Calculated properties

| Crystal | Symmetry | System | Method | Remark | Result | expt. |
|---|---|---|---|---|---|---|
| C2ClNO | P-1 | - | HSE06+D3(BJ) | - | calculated smallest direct gap 5.180 eV | - |
| Sn2Ge3SiN8 | R3m | -0.75% [0001] uniaxial strain | r²SCANh | - | calculated smallest direct gap 2.824 eV | - |
| SnGaAlMgAs4 | I-4 | under 4 GPa | DFT (r2SCAN) | - | calculated smallest direct gap 1.574 eV | - |
| SnZrBr8 | P2 | - | HSE06+D3 | - | calculated smallest direct gap 2.850 eV | - |
| 2H-WSe2 | - | +1.5% (0001) biaxial strain | vdW-DF-cx | - | calculated smallest direct gap 1.348 eV | WSe2 (P63/mmc): smallest direct gap 1.69 eV (as the energy of the A exciton, extrapolated to 0 K, by reflectance contrast spectroscopy, on a flake 20 nm thick) |
| ZnHg2BeS4 | P3m1 | - | hybrid DFT (HSE06) | - | calculated smallest direct gap 1.319 eV | - |
| WZrBaO6 | P312 | - | hybrid DFT (HSE06) | - | calculated smallest direct gap 4.946 eV; hole mass (harmonic mean over directions) 1.102 m_e; shear modulus (Hill average) 36.84 GPa; Young's modulus (Hill average) 97.48 GPa; elastic constant C11 210.6 GPa; elastic constant C12 116.6 GPa | - |
| BeNaAs | P-6m2 | - | hybrid DFT (HSE06) | - | calculated smallest direct gap 1.901 eV | - |
| PbZnCdO4 | Imma | - | GW (G₀W₀@r²SCAN) | - | calculated smallest direct gap 0.611 eV | - |
| WOCl4 | I4 | - | hybrid DFT (HSE06) | - | calculated smallest direct gap 2.638 eV | - |
| Cd4SSeTe2 | P-42m | - | evGW@r²SCAN | - | calculated smallest direct gap 1.421 eV | - |
| AlAgS2 | P-4m2 | under 1 GPa | hybrid DFT (HSE06) | - | calculated smallest direct gap 2.741 eV | AlAgS2 (I-42d) at ambient pressure: band gap 3.13 eV (single crystal, room-temperature gap) |
| RbBr3 | P-1 | in the KBr3 lattice | DFT (r2SCAN) | - | calculated smallest direct gap 2.106 eV | - |
| ZrHfO4 | P2_1/m | - | hybrid DFT (HSE06) | - | calculated smallest direct gap 6.139 eV | - |
| Pd2Te2IBr3 | Pm | - | hybrid DFT (HSE06) | - | calculated smallest direct gap 1.099 eV | - |
| CdI2-type SiS2 | - | applied [11-20]–[0001] shear of +2.4% | DD-r²SCANH | - | calculated smallest direct gap 3.136 eV | - |
| ScGaN2 | P3m1 | -4.5% uniaxial strain along [1-100] | hybrid DFT (HSE06) | - | calculated smallest direct gap 3.412 eV; energy relative to the unstrained cell 15.86 meV/atom; uniaxial stress, positive in tension -8.499 GPa | - |
| orthorhombic AlAgO2 | - | +1.5% [001] uniaxial strain | mBEEF | - | calculated smallest direct gap 1.634 eV | - |
| Ge5Si3 | Cm | -2% (010) biaxial strain | B3LYP+SOC | - | calculated smallest direct gap 1.353 eV; energy relative to the unstrained cell 10.29 meV/atom; mean in-plane stress, positive in tension -3.769 GPa | - |
| KHSe | Ama2 | - | hybrid DFT (HSE06) | - | calculated smallest direct gap 3.721 eV | - |
| Zn3MgS3Se | Amm2 | (001) plane strained biaxially by -3%, remaining dimensions unchanged | DFT-PBEsol | - | calculated smallest direct gap 2.051 eV | - |
| PbMg3Se4 | I-42m | - | HISS | - | calculated smallest direct gap 3.078 eV | - |
| CsHS3 | P21 | - | PBE0 | - | calculated smallest direct gap 3.856 eV | - |
| SiSn | Cm | - | HSEsol | doubtful | calculated smallest direct gap 0.519 eV | - |